Computed values

formula; space group; case; lab value; functional; remark; result
Li5HfP3; C2/c; -0.8% biaxial strain in the (001) plane; -; CHGNet 0.3.0+D3(BJ) (machine-learned potential); -; "E(ε) − E(0) 0.492 meV/atom; mean in-plane stress σ∥ (positive = tensile) -0.524 GPa"
Zr4GeAlC2; P-6m2, hexagonal; -; -; SevenNet-l3i5 (machine-learned potential); -; formation enthalpy -0.8 eV per atom
ordered InP0.6As0.4; Imm2, orthorhombic; -; -; DFT (PBEsol); -; volume per atom 26 A^3/atom
germanium(II) sulfide (GeS); Ibam, orthorhombic; -; GeS (Pnma): formation enthalpy = -69 kJ/mol (298 K); optB88-vdW; doubtful: it includes the strain energy of another functional's geometry; formation enthalpy -0.3 eV per atom
hexagonal cadmium(II) selenide; -; +1.5% strain applied along the [0001] axis; unstrained CdSe (P63mc): volume = 28.05 Å³/atom (diffraction); optB88-vdW; -; volume per atom 30 A^3/atom
In4GaAlP6; Cm, monoclinic; -; -; DFT (PBE); -; CBM effective mass 0.10 m_0
V3Co4NiSi4; Pm, monoclinic; -1.6% equibiaxial strain in (001); -; DFT (PBE); -; volume per atom 12 A^3/atom
LuGaO3; Cm, monoclinic; -; -; HSE06@PBE; -; calculated bandgap 4.6 eV